First-principles data

zinc-blende InN by PET-OMat-S (machine-learned potential) (remark: without LO-TO splitting) => highest zone-center phonon 434 cm⁻¹; vs experiment: InN (F-43m): highest zone-centre phonon = 457 cm⁻¹ (film, Raman scattering)
B$_{6}$N$_{5}$P (Cm, #8) by MACE-MPA-0 (machine-learned potential) (remark: without LO-TO splitting) => highest zone-center phonon 956 cm⁻¹
IrRuSi$_{4}$ (R$\bar{3}$m, #166) by PET-OMat-S (machine-learned potential) (remark: without LO-TO splitting) => highest zone-center phonon 347 cm⁻¹
AgMg (P3m1, #156) by EAM (force field) (remark: without LO-TO splitting) => highest zone-center phonon 250 cm⁻¹
CaF2-type Al$_{2}$Pt, (001) biaxial strain, ε = +2% by RPBE (remark: without LO-TO splitting) => highest zone-center phonon 299 cm⁻¹
HfTe$_{2}$ (P$\bar{3}$m1, #164), fixed PdTe$_{2}$ cell by optB88-vdW (remark: without LO-TO splitting) => highest zone-center phonon 187 cm⁻¹
InSbSTe$_{2}$, atomically thin sheet by MACE-MPA-0 (machine-learned potential) (remark: without LO-TO splitting) => highest zone-center phonon 208 cm⁻¹
rhombohedral Sb2Se3 (R-3m) by DFT-LDA (remark: without LO-TO splitting) => highest zone-center phonon 208 cm⁻¹; vs experiment: Sb2Se3 (orthorhombic Pbnm, Pnma): highest zone-centre phonon = 213.3 cm⁻¹ (single crystal, Raman spectroscopy)
TiBi$_{2}$PbO$_{6}$ (R3, #146), (0001) biaxial strain, ε = +2% by GGA-PBEsol (remark: without LO-TO splitting) => highest zone-center phonon 585 cm⁻¹
MoWS$_{2}$Te$_{2}$ (P$\bar{6}$m2, #187), -1% [0001] uniaxial strain by PET-OMAD-S+D3(BJ) (machine-learned potential) (remark: without LO-TO splitting) => highest zone-center phonon 426 cm⁻¹
GaInP$_{2}$ (P3m1, #156), (0001) biaxial strain, ε = +1.6% by GGA-PBE (remark: without LO-TO splitting) => highest zone-center phonon 333 cm⁻¹; vs experiment: unstrained GaInP2 (alloy, F-43m): highest zone-centre phonon = 372 cm⁻¹ (infrared transmission)
GeSi$_{7}$ (Pmm2, #25) by Tersoff (force field) (remark: without LO-TO splitting) => highest zone-center phonon 531 cm⁻¹